Calculated properties

Calculations on B2 AuMg [Pm-3m] (+2.25% biaxial strain in the (001) plane) with WC yield a volume of 18 Å³ per atom. In the lab, unstrained AuMg (Pm-3m) shows a volume of 17.48 Å³/atom (diffraction).
With DFT-HSE06, we obtain for Ta2Ti3Ir [R-3m] a volume of 17 Å³ per atom.
Calculations on trigonal BaSi2 [P-3m1, trigonal] (+1.5% (0001) biaxial strain) with DFT-r2SCAN yield a volume of 26 Å³ per atom. In experiments on unstrained BaSi2 (P-3m1), the volume is 25.20 Å³/atom (diffraction).
With r2SCAN+rVV10, we obtain for NaCl-type CuO a volume of 9 Å³ per atom. In experiments on CuO (C2/c), the volume is 10.13 Å³/atom (diffraction).
With MACE-MPA-0 (machine-learned potential), we obtain for cubic CMn3Zn [Pm-3m, cubic] (+2.4% (110) biaxial strain) a volume of 12 Å³ per atom.
With DFT (LDA), we obtain for MgGeP2 [I-42d] a volume of 21 Å³ per atom.
Calculations on cubic Li3PTe4 [P-43m, cubic] with revTPSS yield a volume of 39 Å³ per atom.
Calculations on monoclinic AsGe2Pb2Sb3Sr2 [Cm, monoclinic] with DFT-PBEsol yield a volume of 29 Å³ per atom.
With HSEsol, we obtain for tetragonal AuSn [I4/mmm, tetragonal] a volume of 22 Å³ per atom. When AuSn (P63/mmc) is measured, the volume is 22.35 Å³/atom (diffraction).
Calculations on monoclinic Ga3GeMg6Si2 [C2, monoclinic] with BEEF-vdW yield a volume of 20 Å³ per atom.
Calculations on rhombohedral GaZn3 [R-3m, rhombohedral] with PET-OMat-S (machine-learned potential) yield a volume of 16 Å³ per atom.
With DFT-PBEsol, we obtain for orthorhombic AsGa3InSb3 [Pmm2, orthorhombic] (+1.5% strain applied along the [100] axis) a volume of 29 Å³ per atom.